Computed values

At the PET-OMat-S (machine-learned potential) level, BaSrMn4O8 (barium strontium manganese oxide) [P-31m] shows a lowest optical phonon frequency at Γ (imaginary shown as negative) of -266.5 cm^-1.
At the r2SCAN+D3(BJ) level, C6H11F6N2P [P2_1/c] shows a lattice parameter a of 8.512 Å, a cell length c of 13.31 Å, a crystal density of 1.762 g cm⁻³, an avg. NN distance rNN of 1.246 Å, a conventional unit cell angle β of 100.0 ° and a minimum first-shell distance around C of 1.074 Å. When it is measured, a = 8.627, b = 9.035, c = 13.469 Å (single crystal, 173 K, single-crystal X-ray diffraction, on the paper's own axes).
At the r2SCAN+D3(BJ) level, C3H12AlN [R3m] ((11-20) biaxial strain, ε = +2.4%) shows a cell volume per atom of 9.5 Å³ per atom.
At the DFT-PBEsol level, InCu7O4 (indium copper oxide) [C2/m] (remark: doubtful: the gap is so narrow that the bands may be inverted) shows an electron band mass of 0.14 m_e.
According to DFT-PBEsol, fcc Fe [Fm-3m] has an average DOS within approximately ±0.2 eV of the Fermi level of 1.617 states/eV per atom, an average electron speed at the Fermi level of 3.784 10⁵ m/s, a spin polarization near the Fermi level of -8.12 % and a maximum local spin moment of 0.392 Bohr magnetons. Experimentally, it has an ordered moment of 0.7 μB (fcc, for Fe, metastable fcc phase).
According to DFT-HSE06, SrScS2 [Imma] (P-1 order) has a calculated electronic band gap of 0.00 eV.
According to PET-OMAD-S (machine-learned potential), Hf3TaBi2As2 [P3m1] has a lowest optical phonon frequency at Γ (imaginary shown as negative) of 66.32 cm^-1.
According to DFT-PBEsol, Ag3Pd5 [Cm] has an average DOS within approximately ±0.2 eV of the Fermi level of 0.936 states/eV per atom and a ΔE relative to the Imm2 configuration of -5.395 meV/atom.
At the PBEsol+SOC level, TiNi7 [P-6m2] shows a net spin moment of 0.15 Bohr magnetons per atom.
According to PET-OMat-S (machine-learned potential), N-Nb2O5 [C2/m] ((001) biaxial strain, ε = -2.4%) has a cell volume per atom of 14.3 Å³ per atom. When unstrained Nb2O5 (C2/c) is measured, the volume is 11.91 Å³/atom (diffraction).
According to DFT-PBEsol, Sr4Te3 (strontium telluride) [R-3m] (under uniaxial strain of -1.6% in the [1-100] direction) has a strain-induced change in total energy of 1.124 meV/atom and a uniaxial stress σ (positive in tension) of -0.565 GPa.
According to DFT-r2SCAN, intermetallic Fe3Co3Pt4 [P3m1] has a ΔHf of -0.03 eV per atom.
At the BEEF-vdW level, Cs2NaGaBr6 (cesium sodium gallium bromide) [Fm-3m] shows a calculated direct gap Eg,dir of 1.363 eV.
At the WC level, Zn2InSb2 (zinc indium antimonide) [Fmm2] shows an average DOS within approximately ±0.2 eV of the Fermi level of 0.325 states/eV per atom.
At the PET-OMAD-S (machine-learned potential) level, GaB2N2P [P3m1] shows a G_Hill of 102.5 GPa, a Young's modulus E in the Hill approximation of 263.4 GPa, an elastic stiffness constant C11 of 311.3 GPa, an elastic stiffness constant C12 of 170.4 GPa, an elastic stiffness constant C13 of 81.61 GPa and an elastic stiffness constant C33 of 574.5 GPa.
According to DFT-PBEsol, intermetallic Co5NiCu [I4mm] has an average DOS within approximately ±0.2 eV of the Fermi level of 1.027 states/eV per atom, a spin polarization near the Fermi level of -69.10 % and a maximum local spin moment of 1.677 Bohr magnetons.
According to DFT-r2SCAN, Ag3POS3 [Cm] has a ΔHf of -0.52 eV per atom.
At the mBEEF level, RbLi2AsCl6 [R-3] (remark: doubtful) shows a harmonic average of the effective mass of holes over crystal directions of 5.226 m_e.
According to DFT-HSE06, ZrTiPd2Si2 (zirconium titanium palladium silicide) [R3m] ((11-20) biaxial strain, ε = +1.6%) has a lowest photon energy hν with α ≥ 10 μm⁻¹ of 1.946 eV, a reflectivity at 589 nm of 50.57 %, a refractive index n (λ = 589 nm) of 5.660, an extinction coefficient κ (λ = 589 nm) of 1.204, a refractive index n (λ = 193 nm) of 2.050 and an extinction coefficient κ (λ = 193 nm) of 2.170.
At the DFT-r2SCAN level, a two-dimensional structure of GeO shows an electron affinity (EA) of 3.28 eV.
According to DFT-PBEsol, Zr2FeGaC (zirconium iron gallium carbide) [P4/mmm] (remark: not the ground state; without LO-TO splitting) has a highest-frequency Γ mode without LO–TO splitting of 768 cm^-1.
According to DFT-r2SCAN, CaIrFeP2 (calcium iridium iron phosphide) [I-4m2] has a cell volume per atom of 15.1 Å³ per atom.
At the DFT-PBEsol level, Hf2TlC MAX phase shows a cell volume per atom of 17.4 Å³ per atom.
According to DFT-HSE06, W [Im-3m] (-2.25% uniaxial strain along [111]) has a calculated electronic band gap of 0.00 eV. In experiments on unstrained W (Im-3m), the band gap is 0 eV (a metal, no gap).